Simulation summary

At the DFT (PBEsol) level, ZnHgS2 (P-4m2, #115) shows a Debye temperature from elastic constants of 230.6 K.
As measured, CuO (C2/c) has a Debye temperature of 390 K (calorimetric, low-temperature heat capacity). At the DFT (PBEsol) level, CuO (P6_3mc, #186) shows a Debye temperature from elastic constants of 276.7 K.